DFT (r2SCAN) predicts that NiFe2Co in I4/mmm (remark: doubtful: it includes the strain energy of another functional's geometry) has a formation energy per atom of -0.03 eV per atom.
r²SCAN+rVV10 gives RuCoSi4 in #123 an electronic density of states near the Fermi level (within about 0.2 eV) of 0.366 states/eV per atom.
DFT (PBE) gives hcp Ni in #194 an electronic density of states near the Fermi level (within about 0.2 eV) of 1.941 states/eV per atom, a spin polarisation near the Fermi level of -82.97 % and a maximum local spin moment of 0.678 Bohr magnetons. Measurements on Ni (fcc, Fm-3m) find an ordered moment of 0.6 μB (for Ni, 0 K, neutron diffraction).
PET-OMat-S (machine-learned potential) gives GeSc2Te4 in #67 an atomic volume of 29.5 Å³/atom.
HSEsol predicts that LaSb5O12 in #166 (biaxially strained by -2.4% in the (0001) plane) has a theoretical minimum direct band gap of 4.757 eV.
r²SCAN+rVV10 predicts that NbW2Mo3 in #35 has an electronic density of states near the Fermi level (within about 0.2 eV) of 0.455 states/eV per atom.
DFT (PBE) predicts that fcc Fe in Fm-3m (remark: not the ground state; doubtful) has an atomic volume of 10.5 Å³/atom. Measurements on it find a volume of 11.89 Å³/atom (diffraction).
SevenNet-l3i5 (machine-learned potential) predicts that Li2O in #224 has a minimum optical phonon frequency ω_min at the Γ point (imaginary modes negative) of -63.59 cm^-1.
BLYP predicts that BaMgMoWO8 in #82 has a formation energy per atom of -2.56 eV per atom.
DFT (LDA) gives HgMgS2 in #156 a formation energy per atom of -1.03 eV per atom.
PET-OMat-S (machine-learned potential) gives RbKS3 in #36 (uniaxial [001] strain of -1.5%) a strain-induced change in total energy of 0.256 meV per atom and a stress along the uniaxial loading direction (positive for tension) of -0.189 GPa.
PET-OMat-S (machine-learned potential) gives Ni2PBr in #115 an elastic tensor component C44 of 6.07 GPa, a Hill-averaged Poisson ratio of 0.408, a speed of sound (longitudinal, polycrystalline) of 4.024 km/s, an aggregate shear-wave velocity VS of 1.586 km/s and a θD^el of 206.0 K.
DFT (PBE) predicts that pyrochlore La2Ti2O7 in #227 (uniaxial strain ∥ [110]: +3%, transverse dimensions constant) has a ⟨dNN⟩ of 2.088 Å, a min. Ti–1NN distance of 2.000 Å and a longest center-to-vertex distance in the Ti coordination polyhedron of 2.062 Å.
DFT (LDA) predicts that PbSnO3 in #38 (biaxially strained by +2.25% in the (010) plane) has an atomic volume of 13.7 Å³/atom. Experiment gives unstrained PbSnO3 (Fd-3m) a volume of 15.39 Å³/atom (diffraction).
LDA (VWN) gives ScGaO3 in #62 (uniaxial [001] strain of -0.75%) a theoretical energy band gap of 4.03 eV.
DFT (LDA) gives Ca2CoAg in #123 an electronic density of states near the Fermi level (within about 0.2 eV) of 0.971 states/eV per atom, an avg. Fermi velocity vF of 2.477 10⁵ m/s, a spin polarisation near the Fermi level of -56.91 % and a maximum local spin moment of 0.755 Bohr magnetons.
DFT (PBE) predicts that ScAl3B2N6 in #156 (under 16 GPa) has an atomic volume of 9.1 Å³/atom.
DFT (PBEsol) gives B4N3P in Amm2 an a of 2.721 Å, a unit cell dimension b of 5.511 Å, a c lattice constant of 7.778 Å, a density ρ of 3.310 g/cm³ and a ⟨dNN⟩ of 1.629 Å.
PET-MAD-S 1.6 (machine-learned potential) gives TaNb2CN2 in C2 an isotropic shear modulus μ (Hill approximation) of 197.6 GPa, a VRH Young's modulus of 475.2 GPa, a Hill-averaged Poisson ratio of 0.202, a speed of sound (longitudinal, polycrystalline) of 7.220 km/s, an aggregate shear-wave velocity VS of 4.411 km/s and a θD^el of 650.4 K.
DFT (PBEsol) predicts that Al3Ga3N4As2 in #38 (under 5 GPa) has a longest center-to-vertex distance in the As coordination polyhedron of 2.513 Å and a change in cell volume of -4.864 %.
DFT (PBE) predicts that ReMoO6 in Cmmm (+1.5% biaxial strain in the (100) plane, other dimensions held) has a ⟨σ∥⟩ (tension positive) of 6.559 GPa.
DFT (r2SCAN) predicts that NaCl-type InTe (biaxially strained by -0.5% in the (001) plane) has an electronic density of states near the Fermi level (within about 0.2 eV) of 0.464 states/eV per atom, a strain-induced change in total energy of 0.344 meV per atom and a ⟨σ∥⟩ (tension positive) of -0.325 GPa.
optB88-vdW predicts that Zr3AlN in #221 has a theoretical energy band gap of 0.00 eV.
DFT (PBE) gives Ti6NbN7 in #166 a bulk elastic modulus of 281 GPa.